DFT results

GaTiSb (No. 43)
functional: PET-OMat-S (machine-learned potential)
E_f: -0.3 eV/atom

Tl₉ScY₂ (No. 164)
functional: GGA-PBEsol
E_f: -0.3 eV/atom

GeCSi₈ (No. 1)
functional: SevenNet-l3i5 (machine-learned potential)
E_f: 0.1 eV/atom

HfZrO4 (Pc)
functional: AM05
remark: doubtful: it includes the strain energy of another functional's geometry
E_f: -3.5 eV/atom

A15 AuTa₃ (No. 223)
functional: SevenNet-0 (machine-learned potential)
E_f: -0.1 eV/atom

SnZnN₂ (No. 29)
functional: PBE+D3(BJ)
remark: doubtful: it includes the strain energy of another functional's geometry
E_f: 0.1 eV/atom

zincblende InP (No. 216)
functional: r2SCAN meta-GGA
remark: doubtful: it includes the strain energy of another functional's geometry
E_f: -0.4 eV/atom
lab value: formation enthalpy -88.7 kJ/mol, or -0.46 eV/atom (298 K)

HfTaSe4 (C2/m), sheet, 1 layer
functional: PET-OMAD-S (machine-learned potential)
remark: doubtful: it includes the strain energy of another functional's geometry
E_f: -1.0 eV/atom

jadeite (AlNaSi₂O₆)
functional: r2SCAN meta-GGA
remark: doubtful: it includes the strain energy of another functional's geometry
E_f: -3.0 eV/atom
lab value: formation enthalpy -3029.9 kJ/mol (jadeite, 298 K, calorimetry)

CaBa (No. 221)
functional: PET-OMat-S (machine-learned potential)
E_f: 0.0 eV/atom

LaCo4Ni (Cmmm)
functional: MACE-MPA-0 (machine-learned potential)
E_f: -0.1 eV/atom

B33 ZrNi (Cmcm)
functional: GGA-PBEsol
E_f: -0.5 eV/atom
lab value: formation enthalpy -97.1 kJ/mol (powder, calorimetry)

Ga3Al2P5 (Cm)
functional: PBE+D3(BJ)
E_f: -0.5 eV/atom

GaS (No. 186)
functional: PBE+D3(BJ)
E_f: -0.7 eV/atom
lab value: GaS (P63/mmc): formation enthalpy -46.4 kcal/mol, or -1.01 eV/atom (298 K, combustion calorimetry)